Calculated properties

1. C14 Cr₂Ti in P6₃/mmc, #194, at 3 GPa: DFT-r2SCAN cell volume per atom 13.1 Å³/atom [lab value: Cr2Ti (P63/mmc) at ambient pressure: volume 14.05 Å³/atom (diffraction)]
2. Ca₅P₈ in C2/m, #12, -1% biaxial strain in the (001) plane: DSH calculated energy gap 1.91 eV